Computed values

DFT-r2SCAN gives AlAuPt$_2$ (P4/mmm, tetragonal) a lowest zone-center optical phonon frequency (negative if imaginary) of 62.37 1/cm.
rMS-RPBEl gives full-Heusler Co$_2$GaZr (Fm$\bar{3}$m, cubic) (+1% biaxial strain in the (001) plane) an average DOS within approximately ±0.2 eV of the Fermi level of 0.366 states/eV per atom, an avg. Fermi velocity v$_F$ of 3.740 10⁵ m/s, a spin polarisation of the electronic states near the Fermi level of 87.77 %, a largest local magnetic moment (spin contribution) of 0.725 Bohr magnetons, an elastic strain energy of 2.217 meV/atom and a ⟨σ$_∥$⟩ (tension positive) of 2.497 GPa.
MGGAC gives O$_9$Si$_4$Sn (C2, monoclinic) (at 4.5 GPa) (remark: doubtful) a m$_h$* (harmonic average over directions) of 2.408 m_e.
DFT-r2SCAN gives Ta₃ReS₆Se₂ (Imm2) an average DOS within approximately ±0.4 eV of the Fermi level of 0.337 states/eV per atom.
DFT (LDA) predicts that Mg5Zn (Amm2) has an average DOS within approximately ±0.2 eV of the Fermi level of 0.359 states/eV per atom.
DFT-r2SCAN gives Ca$_2$O$_4$Zr (I4/mmm, tetragonal) (remark: doubtful) a conduction-band effective mass of 0.55 m_e.
SOGGA gives AlB2-type B$_2$Zr (P6/mmm, hexagonal) (-3% uniaxial strain along [1-100]) a mean atomic volume of 9.8 Å³/atom. As measured, unstrained B2Zr (P6/mmm) has a volume of 10.18 Å³/atom (diffraction).
PET-OMAD-S+D3(BJ) (machine-learned potential) predicts that HgMgS$_3$Zn (P3m1, trigonal) has a Voigt–Reuss–Hill shear modulus of 19.13 GPa, a polycrystalline Young's modulus (Hill) of 52.37 GPa, a C11 of 96.08 GPa, a C12 of 53.19 GPa, a C13 of 47.88 GPa and a C33 of 110.3 GPa.
r²SCAN+D3(BJ) predicts that delta-GaSe (P6$_3$mc, hexagonal) has a calculated lowest direct bandgap of 1.431 eV. Measurements on GaSe (P63mc) find a band gap of 3.0 eV (film, 2 layers, 77 K, scanning tunnelling spectroscopy).
SCAN gives Cl$_6$CsP (F$\bar{4}$3m, cubic) (remark: doubtful) a m$_h$* (harmonic average over directions) of 2.717 m_e.
MACE-MPA-0 (machine-learned potential) predicts that IrPd₂NiSi₄ (Pm) (remark: without LO-TO splitting) has a highest Γ-point phonon frequency of 371 1/cm.
DFT-PBEsol predicts that Ba3V2O8 (R-3m) (+2% biaxial strain in the (0001) plane, other dimensions held) has a m$_h$* (harmonic average over directions) of 2.263 m_e and a ⟨σ$_∥$⟩ (tension positive) of 2.976 GPa.
r²SCAN+SOC gives CrFe$_3$Te$_4$ (P$\bar{4}$3m, cubic) a magnetic moment of 1.25 μB/atom.
DFT-r2SCAN predicts that Cu$_2$GeNdP (I4mm, tetragonal) has a mean atomic volume of 16.7 Å³/atom.
PET-MAD-S 1.6 (machine-learned potential) gives Pb$_3$Si$_2$Sn$_5$ (Imm2, orthorhombic) a B$_0$ of 42 GPa.
BEEF-vdW gives GeSeTi (P4/nmm, tetragonal) a heat of formation of -0.72 eV/atom.
DFT-PBEsol gives CoAg4Al3 (Pm) (on the lattice of CoAg4Cu3) an average DOS within approximately ±0.4 eV of the Fermi level of 0.461 states/eV per atom and a largest local magnetic moment (spin contribution) of 0.596 Bohr magnetons.
DFT-PBEsol gives Sc$_3$Zn (Pm$\bar{3}$m, cubic) a lowest zone-center optical phonon frequency (negative if imaginary) of 132.8 1/cm.
GW (G0W0@PBEsol) predicts that Ga$_2$Se$_4$Zn (Fd$\bar{3}$m, cubic) has a calculated band gap of 1.17 eV. As measured, Ga2Se4Zn (phase not stated) has a band gap of 2.2 eV (298 K, approximate; structure uncertain).
DFT-r2SCAN gives C$_2$Lu (C2/c, monoclinic) an elastic Debye temperature θ$_D$ of 340.4 K.
r²SCAN+D3(BJ) gives Pt$_2$Sn$_2$Te$_{10}$V (P$\bar{3}$m1, trigonal) a magnetic moment of 0.11 μB/atom.
DFT (LDA) predicts that CoMg$_2$Sc$_2$ (I4/mmm, tetragonal) (at 4 GPa) has a mean atomic volume of 17.6 Å³/atom.
DFT-PBEsol gives Cu$_5$Ru (P4/mmm, tetragonal) a heat of formation of 0.12 eV/atom.
PET-OMAD-S (machine-learned potential) predicts that GeGa2S4 (I-4m2) (remark: without LO-TO splitting) has a highest Γ-point phonon frequency of 346 1/cm.
DFT-PBEsol gives O$_3$Tb$_2$ (P$\bar{3}$m1, trigonal) a mean atomic volume of 13.4 Å³/atom. When O3Tb2 (C2/m) is measured, the volume is 14.19 Å³/atom (diffraction).
rSCAN gives PtCoGeSi (P4mm) an average DOS within approximately ±0.2 eV of the Fermi level of 0.584 states/eV per atom and an avg. Fermi velocity v$_F$ of 3.282 10⁵ m/s.
PET-OMat-S (machine-learned potential) gives Al$_3$NiRu$_2$ (P4/mmm, tetragonal) a mean atomic volume of 13.1 Å³/atom.
SG4 gives KO$_3$Ru (Pm$\bar{3}$m, cubic) an average DOS within approximately ±0.2 eV of the Fermi level of 0.754 states/eV per atom, a Voigt–Reuss–Hill shear modulus of 102.5 GPa, a polycrystalline Young's modulus (Hill) of 259.4 GPa, a C11 of 330.0 GPa, a C12 of 111.1 GPa and a C44 of 98.13 GPa.
DFT-HSE06 predicts that AsBaFHg (P4/nmm, tetragonal) (at 3 GPa) has a mean atomic volume of 22.2 Å³/atom.
DFT-PBEsol gives B3 AlAs (-3% biaxial strain in the (001) plane, other dimensions held) a lowest zone-center optical phonon frequency (negative if imaginary) of 376.9 1/cm, a mean electronic dielectric constant ε$_∞$ of 9.268, a static refractive index n(0) averaged over directions of 3.044 and an extraordinary minus ordinary refractive index of 0.029. When unstrained AlAs (F-43m) is measured, the electronic permittivity is 8.16 (300 K) and the refractive index is 3 (at 827 nm, at about 1.5 eV).
DFT-r2SCAN predicts that Co$_9$CuTaW (R3m, rhombohedral) has a mean atomic volume of 11.5 Å³/atom.
DFT-PBEsol predicts that NaZnPbSb (F-43m) has a B$_0$ of 37 GPa.